First-principles data

TiRh in P4/mmm, +3.6% biaxial strain in the (001) plane
functional: r2SCAN
a: 3.047 Å
c-axis lattice parameter: 3.217 Å
density ρ: 8.383 g cm⁻³
nearest-neighbor distance averaged over all atoms: 2.689 Å
minimum first-shell distance around Rh: 2.689 Å
longest Rh bond length in the first coordination shell: 3.047 Å
experiment: unstrained TiRh (P4/mmm): a = 2.988, c = 3.35 Å (diffraction); unstrained TiRh (phase not stated): density 8.31 g/cm³

Tb3Fe2Cd in Fd-3m
functional: PBE
a: 12.93 Å

TaMoS3Se in P-3m1, +2.4% uniaxial strain along [11-20]
functional: PBE+D3(BJ)
a: 3.260 Å
c-axis lattice parameter: 24.28 Å
density ρ: 6.618 g cm⁻³
nearest-neighbor distance averaged over all atoms: 2.447 Å
minimum first-shell distance around S: 2.415 Å
longest S bond length in the first coordination shell: 2.451 Å

TaNb3CN3 in Pmm2, -1% uniaxial strain along [001]
functional: PBEsol
a: 2.856 Å
b-axis lattice constant: 2.970 Å
c-axis lattice parameter: 10.12 Å
density ρ: 9.939 g cm⁻³
nearest-neighbor distance averaged over all atoms: 2.204 Å
minimum first-shell distance around N: 2.191 Å

tetragonal CoNiSi₄ in #123, biaxially strained by +2% in the (001) plane
functional: PBEsol
a: 3.846 Å
c-axis lattice parameter: 5.218 Å
density ρ: 4.948 g cm⁻³
nearest-neighbor distance averaged over all atoms: 2.317 Å
minimum first-shell distance around Co: 2.314 Å
longest Co bond length in the first coordination shell: 2.314 Å

Ag7In3 in P3m1
functional: PBE+D3(BJ)
a: 2.991 Å
c-axis lattice parameter: 24.62 Å
density ρ: 9.574 g cm⁻³
nearest-neighbor distance averaged over all atoms: 2.911 Å
minimum first-shell distance around In: 2.980 Å
longest In bond length in the first coordination shell: 3.065 Å

Sr in P63/mmc
functional: PBEsol
a: 4.177 Å
c-axis lattice parameter: 13.79 Å
density ρ: 2.793 g cm⁻³
nearest-neighbor distance averaged over all atoms: 4.177 Å
experiment: Sr (α, Fm-3m): density 2.6 g/cm³ (300 K)

orthorhombic FeNiB₂ in #31, biaxially strained by +1% in the (001) plane
functional: LDA
a: 3.084 Å
b-axis lattice constant: 5.103 Å
c-axis lattice parameter: 3.872 Å
density ρ: 7.423 g cm⁻³
nearest-neighbor distance averaged over all atoms: 1.947 Å
minimum first-shell distance around B: 1.850 Å

tetragonal Sr₂ZrNbO₆ in #123
functional: r2SCAN
a: 4.094 Å
c-axis lattice parameter: 8.196 Å
density ρ: 5.504 g cm⁻³
nearest-neighbor distance averaged over all atoms: 2.201 Å

monoclinic CoPtGeSi in #6, biaxially strained by -0.75% in the (001) plane
functional: PBE
a: 5.326 Å
b-axis lattice constant: 3.502 Å
c-axis lattice parameter: 6.107 Å
density ρ: 10.34 g cm⁻³
nearest-neighbor distance averaged over all atoms: 2.379 Å
minimum first-shell distance around Ge: 2.379 Å

monoclinic ZrWGa₆ in #12, biaxially strained by +2% in the (010) plane
functional: PBE
a: 9.835 Å
b-axis lattice constant: 3.806 Å
c-axis lattice parameter: 7.835 Å
density ρ: 8.546 g cm⁻³
nearest-neighbor distance averaged over all atoms: 2.711 Å
minimum first-shell distance around W: 2.681 Å

orthorhombic PbBi₂RuO₆ in #25, at p = 8 GPa
functional: r2SCAN
a: 3.780 Å
b-axis lattice constant: 6.878 Å
c-axis lattice parameter: 5.562 Å
density ρ: 9.442 g cm⁻³
nearest-neighbor distance averaged over all atoms: 2.060 Å
minimum first-shell distance around Ru: 1.807 Å

Sn₃SSe₅, two-dimensional (2D) nanosheet
functional: r2SCAN
a: 3.810 Å
b-axis lattice constant: 19.77 Å
nearest-neighbor distance averaged over all atoms: 2.670 Å
vertical distance between the top and bottom atoms: 3.192 Å
minimum first-shell distance around Sn: 2.589 Å
longest Sn bond length in the first coordination shell: 2.729 Å

α-Ta5Si3 in I4/mcm, +1% biaxial strain in the (110) plane
functional: r2SCAN
a: 6.541 Å
c-axis lattice parameter: 11.99 Å
density ρ: 12.81 g cm⁻³
nearest-neighbor distance averaged over all atoms: 2.565 Å
minimum first-shell distance around Ta: 2.555 Å
longest Ta bond length in the first coordination shell: 3.230 Å
experiment: unstrained Ta5Si3 (I4/mcm): a = 6.516, c = 11.873 Å (experimental value quoted from Jiang and Junru 1988), density 13.06 g/cm³ (given as specific gravity)

rhombohedral TiTaNb₂Co₈ in #160, biaxially strained by +3% in the (0001) plane
functional: r2SCAN
a: 4.840 Å
c-axis lattice parameter: 22.58 Å
density ρ: 9.634 g cm⁻³
nearest-neighbor distance averaged over all atoms: 2.464 Å
minimum first-shell distance around Nb: 2.665 Å
longest Nb bond length in the first coordination shell: 2.994 Å

cubic Sr₂HfZrO₆ in #225
functional: r2SCAN
a: 8.256 Å
density ρ: 6.385 g cm⁻³
nearest-neighbor distance averaged over all atoms: 2.228 Å

orthorhombic CsFeSnO₄ in #44
functional: PBE+U
a: 6.161 Å
b-axis lattice constant: 9.250 Å
c-axis lattice parameter: 10.59 Å

α-Ta2C in P-3m1
functional: PBEsol
a: 3.098 Å
c-axis lattice parameter: 4.924 Å
density ρ: 15.17 g cm⁻³
nearest-neighbor distance averaged over all atoms: 2.180 Å
minimum first-shell distance around C: 2.180 Å
longest C bond length in the first coordination shell: 2.180 Å
experiment: a = 3.104, c = 4.939 Å (anti-CdI2 type, neutron powder diffraction), density 15.1 g/cm³ (298 K)

rhombohedral ScIn₂AlO₆ in #146, R3 configuration, 100% heteroatomic pairs
functional: PBEsol
a: 5.271 Å
c-axis lattice parameter: 13.98 Å
density ρ: 5.885 g cm⁻³
nearest-neighbor distance averaged over all atoms: 1.988 Å

tetragonal BaPbSr₂Hf₄O₁₂ in #139
functional: r2SCAN
a: 5.830 Å
c-axis lattice parameter: 16.50 Å
density ρ: 8.444 g cm⁻³
nearest-neighbor distance averaged over all atoms: 2.223 Å
minimum first-shell distance around O: 2.044 Å
longest O bond length in the first coordination shell: 2.080 Å

hexagonal In₂SbI in #186, biaxially strained by -1% in the (0001) plane
functional: PBE+D3(BJ)
a: 4.547 Å
c-axis lattice parameter: 17.67 Å
density ρ: 5.021 g cm⁻³
nearest-neighbor distance averaged over all atoms: 2.920 Å
minimum first-shell distance around I: 3.139 Å
longest I bond length in the first coordination shell: 3.139 Å

alpha-SnCN₂H₅I₃ in #38
functional: PBEsol
a: 6.392 Å
b-axis lattice constant: 8.707 Å
c-axis lattice parameter: 8.832 Å
density ρ: 3.679 g cm⁻³
nearest-neighbor distance averaged over all atoms: 1.700 Å
experiment: a = 6.329, b = 8.955, c = 8.946 Å (340 K, diffraction, on the paper's own axes)

KLiNb2S6 in R32
functional: PBEsol
a: 6.590 Å
c-axis lattice parameter: 16.34 Å
density ρ: 3.439 g cm⁻³
nearest-neighbor distance averaged over all atoms: 2.471 Å

tetragonal Fe₂CoPd in #123
functional: PBEsol
a: 3.683 Å
c-axis lattice parameter: 3.564 Å
density ρ: 9.515 g cm⁻³
nearest-neighbor distance averaged over all atoms: 2.563 Å